{"compound": "cubic tin(IV) oxide", "space_group": "Pa-3", "method": "LDA", "Hill-averaged shear modulus G_H [GPa]": 117.1, "isotropic Young's modulus in the Voigt–Reuss–Hill (VRH) scheme [GPa]": 297.1, "C11 [GPa]": 361.2, "C12 [GPa]": 140.6, "C44 [GPa]": 121.8, "Poisson's ratio (Hill)": 0.269, "measured": "SnO2 (P42/mnm): Young's modulus 263 GPa (298 K), Poisson's ratio 0.29 (298 K); SnO2 (cassiterite (rutile structure), P42/mnm): shear modulus 101.8 GPa (298 K, isotropic average)"}
{"compound": "monoclinic Sn3GeSSe7", "space_group": "Pm", "method": "SevenNet-0+D3(BJ) (machine-learned potential)", "Hill-averaged shear modulus G_H [GPa]": 9.97, "isotropic Young's modulus in the Voigt–Reuss–Hill (VRH) scheme [GPa]": 26.36}
{"compound": "BaSr2Ti3O9", "space_group": "P-3m1", "method": "SevenNet-0 (machine-learned potential)", "Hill-averaged shear modulus G_H [GPa]": 98.15, "isotropic Young's modulus in the Voigt–Reuss–Hill (VRH) scheme [GPa]": 245.4, "largest normal-mode wavenumber at the simulation cell's Brillouin-zone center [cm-1]": 756.0, "Poisson's ratio (Hill)": 0.250, "polycrystalline P-wave velocity [km/s]": 7.465, "transverse sound velocity v_t of the polycrystalline aggregate [km/s]": 4.308}
{"compound": "rhombohedral AlInGa2O6", "space_group": "R3", "method": "LDA", "Hill-averaged shear modulus G_H [GPa]": 99.23, "isotropic Young's modulus in the Voigt–Reuss–Hill (VRH) scheme [GPa]": 257.1, "largest normal-mode wavenumber at the simulation cell's Brillouin-zone center [cm-1]": 686.1, "InGaO3–AlGaO3 mixing energy (R-3 endmembers as reference) [meV per atom]": 23.32, "Poisson's ratio (Hill)": 0.296, "polycrystalline P-wave velocity [km/s]": 7.345}
{"compound": "La2SbBi", "space_group": "R-3m", "method": "PET-OMat-S (machine-learned potential)", "Hill-averaged shear modulus G_H [GPa]": 24.35, "isotropic Young's modulus in the Voigt–Reuss–Hill (VRH) scheme [GPa]": 62.40, "C11 [GPa]": 78.56, "C12 [GPa]": 26.26, "C13 [GPa]": 38.01, "C33 [GPa]": 66.60}
{"compound": "rhombohedral MgCdAlIn3S8", "space_group": "R3m", "method": "PET-OMAD-S (machine-learned potential)", "Hill-averaged shear modulus G_H [GPa]": 24.90, "isotropic Young's modulus in the Voigt–Reuss–Hill (VRH) scheme [GPa]": 66.99, "largest normal-mode wavenumber at the simulation cell's Brillouin-zone center [cm-1]": 366.1, "MgCdIn4S8–MgCdAl4S8 mixing energy (F-43m endmembers as reference) [meV per atom]": 10.72, "Poisson's ratio (Hill)": 0.345, "polycrystalline P-wave velocity [km/s]": 5.008}
{"compound": "chalcopyrite zinc silicon diphosphide", "method": "LDA", "Hill-averaged shear modulus G_H [GPa]": 58.60, "isotropic Young's modulus in the Voigt–Reuss–Hill (VRH) scheme [GPa]": 146.7, "C11 [GPa]": 153.0, "C12 [GPa]": 69.27, "C13 [GPa]": 72.89, "C33 [GPa]": 151.4}
{"compound": "tetragonal GeCu2O4", "space_group": "I-42m", "method": "MACE-MPA-0 (machine-learned potential)", "Hill-averaged shear modulus G_H [GPa]": 35.75, "isotropic Young's modulus in the Voigt–Reuss–Hill (VRH) scheme [GPa]": 94.15, "C11 [GPa]": 183.4, "C12 [GPa]": 96.58, "C13 [GPa]": 66.45, "C33 [GPa]": 71.95}
{"compound": "rhombohedral Al2InGaO6", "space_group": "R3", "method": "SevenNet-l3i5 (machine-learned potential)", "Hill-averaged shear modulus G_H [GPa]": 98.62, "isotropic Young's modulus in the Voigt–Reuss–Hill (VRH) scheme [GPa]": 252.8, "C11 [GPa]": 367.5, "C12 [GPa]": 155.2, "C13 [GPa]": 100.7, "C33 [GPa]": 306.8}
{"compound": "RuRhAl2", "space_group": "P4/mmm", "method": "PBE", "Hill-averaged shear modulus G_H [GPa]": 113.7, "isotropic Young's modulus in the Voigt–Reuss–Hill (VRH) scheme [GPa]": 286.6, "C11 [GPa]": 350.2, "C12 [GPa]": 118.9, "C13 [GPa]": 128.7, "C33 [GPa]": 340.0}
{"compound": "aluminium antimonide (AlSb)", "method": "LDA", "Hill-averaged shear modulus G_H [GPa]": 30.59, "isotropic Young's modulus in the Voigt–Reuss–Hill (VRH) scheme [GPa]": 77.69, "C11 [GPa]": 84.49, "C12 [GPa]": 42.25, "C44 [GPa]": 39.20, "Poisson's ratio (Hill)": 0.270, "measured": "shear modulus 31.9 GPa, Young's modulus 79.4 GPa (zincblende, isotropic polycrystal average), C11 87.7 GPa (single crystal, 300 K), C12 44.27 GPa (single crystal, 300 K), C44 41.6 GPa (cubic ZnS structure), Poisson's ratio 0.33 (zincblende)"}
{"compound": "indium monoantimonide (InSb)", "method": "RPBE", "remark": "doubtful: the k-mesh, or the interpolation on it, may be too coarse", "Hill-averaged shear modulus G_H [GPa]": 14.61, "isotropic Young's modulus in the Voigt–Reuss–Hill (VRH) scheme [GPa]": 38.40, "C11 [GPa]": 48.83, "C12 [GPa]": 27.30, "C44 [GPa]": 17.91, "Poisson's ratio (Hill)": 0.314, "measured": "shear modulus 22.1 GPa (isotropic average of measured elastic constants), Young's modulus 61.9 GPa (zincblende, isotropic polycrystal average), C11 67.2 GPa (single crystal, 298 K, adiabatic), C12 36.5 GPa (single crystal, 298 K, adiabatic), C44 30.27 GPa, Poisson's ratio 0.27 (sphalerite)"}
{"compound": "monoclinic PbMg2I3Br3", "space_group": "Pm", "method": "PET-OMat-S+D3(BJ) (machine-learned potential)", "Hill-averaged shear modulus G_H [GPa]": 8.16, "isotropic Young's modulus in the Voigt–Reuss–Hill (VRH) scheme [GPa]": 21.10, "largest normal-mode wavenumber at the simulation cell's Brillouin-zone center [cm-1]": 290.8, "PbMg2I6–PbMg2Br6 mixing energy (R3m endmembers as reference) [meV per atom]": 7.314, "Poisson's ratio (Hill)": 0.293}
{"compound": "Lu4IrCuZn2", "space_group": "R-3m", "method": "SevenNet-l3i5 (machine-learned potential)", "Hill-averaged shear modulus G_H [GPa]": 25.15, "isotropic Young's modulus in the Voigt–Reuss–Hill (VRH) scheme [GPa]": 68.57, "C11 [GPa]": 117.4, "C12 [GPa]": 63.85, "C13 [GPa]": 66.64, "C33 [GPa]": 123.7}
{"compound": "monoclinic BiSb3Se2Te4", "space_group": "Cm", "method": "MACE-MPA-0+D3(BJ) (machine-learned potential)", "Hill-averaged shear modulus G_H [GPa]": 17.82, "isotropic Young's modulus in the Voigt–Reuss–Hill (VRH) scheme [GPa]": 45.47, "Poisson's ratio (Hill)": 0.276}
{"compound": "orthorhombic GaAlNP", "space_group": "Pmc2_1", "method": "PET-OMAD-S (machine-learned potential)", "Hill-averaged shear modulus G_H [GPa]": 66.98, "isotropic Young's modulus in the Voigt–Reuss–Hill (VRH) scheme [GPa]": 169.4, "Poisson's ratio (Hill)": 0.265, "Vickers hardness H_V from an empirical formula [GPa]": 10.12, "polycrystalline P-wave velocity [km/s]": 7.303, "transverse sound velocity v_t of the polycrystalline aggregate [km/s]": 4.131}
{"compound": "ZrHf2TiN4", "space_group": "Cm", "method": "MACE-MPA-0 (machine-learned potential)", "Hill-averaged shear modulus G_H [GPa]": 133.9, "isotropic Young's modulus in the Voigt–Reuss–Hill (VRH) scheme [GPa]": 343.5, "largest normal-mode wavenumber at the simulation cell's Brillouin-zone center [cm-1]": 530.0, "ZrTi3N4–ZrHf3N4 mixing energy (C2/m endmembers as reference) [meV per atom]": 3.536, "Poisson's ratio (Hill)": 0.283, "polycrystalline P-wave velocity [km/s]": 6.619}
{"compound": "In3GaP4", "space_group": "P-43m", "method": "PBE", "Hill-averaged shear modulus G_H [GPa]": 34.61, "isotropic Young's modulus in the Voigt–Reuss–Hill (VRH) scheme [GPa]": 87.80, "largest normal-mode wavenumber at the simulation cell's Brillouin-zone center [cm-1]": 317.0, "InP–GaP mixing energy (F-43m endmembers as reference) [meV per atom]": 16.52, "Poisson's ratio (Hill)": 0.269, "Vickers hardness H_V from an empirical formula [GPa]": 5.226}
{"compound": "Ru3Al2Si", "space_group": "P-3m1", "method": "PET-OMAD-S (machine-learned potential)", "Hill-averaged shear modulus G_H [GPa]": 110.7, "isotropic Young's modulus in the Voigt–Reuss–Hill (VRH) scheme [GPa]": 284.7, "largest normal-mode wavenumber at the simulation cell's Brillouin-zone center [cm-1]": 353.9, "RuAl–RuSi mixing energy (Pm-3m endmembers as reference) [meV per atom]": -58.35, "Poisson's ratio (Hill)": 0.286, "polycrystalline P-wave velocity [km/s]": 6.645}
{"compound": "Ti3VCN", "space_group": "Imm2", "method": "PET-OMAD-S (machine-learned potential)", "Hill-averaged shear modulus G_H [GPa]": 101.9, "isotropic Young's modulus in the Voigt–Reuss–Hill (VRH) scheme [GPa]": 254.8, "Poisson's ratio (Hill)": 0.250, "polycrystalline P-wave velocity [km/s]": 7.806, "transverse sound velocity v_t of the polycrystalline aggregate [km/s]": 4.504, "Debye temperature Θ_D from the average sound velocity [K]": 647.6}
{"compound": "monoclinic Sn2PbSi2Ge5", "space_group": "C2", "method": "MACE-MPA-0 (machine-learned potential)", "Hill-averaged shear modulus G_H [GPa]": 21.42, "isotropic Young's modulus in the Voigt–Reuss–Hill (VRH) scheme [GPa]": 56.03, "largest normal-mode wavenumber at the simulation cell's Brillouin-zone center [cm-1]": 274.2, "Sn2Si3Ge5–Sn2Pb3Ge5 mixing energy (C2 endmembers as reference) [meV per atom]": 12.15}
{"compound": "tetragonal ordered InP0.5As0.5", "space_group": "P-4m2", "method": "r2SCAN", "Hill-averaged shear modulus G_H [GPa]": 31.47, "isotropic Young's modulus in the Voigt–Reuss–Hill (VRH) scheme [GPa]": 80.91, "C11 [GPa]": 111.9, "C12 [GPa]": 27.54, "C13 [GPa]": 49.10, "C33 [GPa]": 90.31}
{"compound": "monoclinic Hf3Zr3N4O6", "space_group": "Cm", "method": "MACE-MPA-0 (machine-learned potential)", "Hill-averaged shear modulus G_H [GPa]": 76.27, "isotropic Young's modulus in the Voigt–Reuss–Hill (VRH) scheme [GPa]": 199.7, "Poisson's ratio (Hill)": 0.309}
{"compound": "trigonal Mo4W2C3Si3", "space_group": "P321", "method": "SevenNet-0 (machine-learned potential)", "Hill-averaged shear modulus G_H [GPa]": 67.50, "isotropic Young's modulus in the Voigt–Reuss–Hill (VRH) scheme [GPa]": 185.6, "largest normal-mode wavenumber at the simulation cell's Brillouin-zone center [cm-1]": 641.0, "Mo2CSi–W2CSi mixing energy (P-6m2 endmembers as reference) [meV per atom]": -19.34}
{"compound": "Co4Cu", "space_group": "Immm", "method": "PET-OMat-S (machine-learned potential)", "Hill-averaged shear modulus G_H [GPa]": 81.69, "isotropic Young's modulus in the Voigt–Reuss–Hill (VRH) scheme [GPa]": 212.6, "Poisson's ratio (Hill)": 0.301, "polycrystalline P-wave velocity [km/s]": 5.651, "transverse sound velocity v_t of the polycrystalline aggregate [km/s]": 3.014, "Debye temperature Θ_D from the average sound velocity [K]": 450.0}
{"compound": "W3MoSi8", "space_group": "Immm", "method": "PET-MAD-S 1.6 (machine-learned potential)", "Hill-averaged shear modulus G_H [GPa]": 175.2, "isotropic Young's modulus in the Voigt–Reuss–Hill (VRH) scheme [GPa]": 406.9, "Poisson's ratio (Hill)": 0.162, "polycrystalline P-wave velocity [km/s]": 6.918, "transverse sound velocity v_t of the polycrystalline aggregate [km/s]": 4.395, "Debye temperature Θ_D from the average sound velocity [K]": 607.1}
{"compound": "rhombohedral Pt3CuAl4", "space_group": "R3", "method": "PET-OMAD-S (machine-learned potential)", "Hill-averaged shear modulus G_H [GPa]": 60.55, "isotropic Young's modulus in the Voigt–Reuss–Hill (VRH) scheme [GPa]": 161.9, "C11 [GPa]": 253.1, "C12 [GPa]": 126.1, "C13 [GPa]": 123.4, "C33 [GPa]": 238.0}
{"compound": "InGaAl6B4As12", "space_group": "P1", "method": "MACE-MPA-0 (machine-learned potential)", "Hill-averaged shear modulus G_H [GPa]": 32.04, "isotropic Young's modulus in the Voigt–Reuss–Hill (VRH) scheme [GPa]": 83.78, "largest normal-mode wavenumber at the simulation cell's Brillouin-zone center [cm-1]": 430.7, "GaAl3B2As6–InAl3B2As6 mixing energy (Cm endmembers as reference) [meV per atom]": 0.874}
{"compound": "triclinic SnPb3Ge4Si4", "space_group": "P1", "method": "PET-MAD-S 1.6 (machine-learned potential)", "Hill-averaged shear modulus G_H [GPa]": 24.58, "isotropic Young's modulus in the Voigt–Reuss–Hill (VRH) scheme [GPa]": 64.16, "largest normal-mode wavenumber at the simulation cell's Brillouin-zone center [cm-1]": 458.3, "SnGeSi–PbGeSi mixing energy (Ima2 endmembers as reference) [meV per atom]": 7.629, "Poisson's ratio (Hill)": 0.305, "polycrystalline P-wave velocity [km/s]": 3.839}
{"compound": "orthorhombic SnSi2GeO8", "space_group": "Pmmm", "method": "MACE-MPA-0 (machine-learned potential)", "Hill-averaged shear modulus G_H [GPa]": 132.3, "isotropic Young's modulus in the Voigt–Reuss–Hill (VRH) scheme [GPa]": 330.9, "largest normal-mode wavenumber at the simulation cell's Brillouin-zone center [cm-1]": 907.0}
{"compound": "orthorhombic Cs4AgAu3O4", "space_group": "Fmm2", "method": "SevenNet-l3i5 (machine-learned potential)", "Hill-averaged shear modulus G_H [GPa]": 8.31, "isotropic Young's modulus in the Voigt–Reuss–Hill (VRH) scheme [GPa]": 22.20, "largest normal-mode wavenumber at the simulation cell's Brillouin-zone center [cm-1]": 506.6, "CsAuO–CsAgO mixing energy (I4/mmm endmembers as reference) [meV per atom]": -6.389, "Poisson's ratio (Hill)": 0.336, "polycrystalline P-wave velocity [km/s]": 2.317}
{"compound": "monoclinic Fe3Co2Ni3", "space_group": "Pm", "method": "PET-OMat-S (machine-learned potential)", "Hill-averaged shear modulus G_H [GPa]": 96.05, "isotropic Young's modulus in the Voigt–Reuss–Hill (VRH) scheme [GPa]": 212.0, "largest normal-mode wavenumber at the simulation cell's Brillouin-zone center [cm-1]": 299.5, "Fe3Co5–Fe3Ni5 mixing energy (Amm2 endmembers as reference) [meV per atom]": -10.86}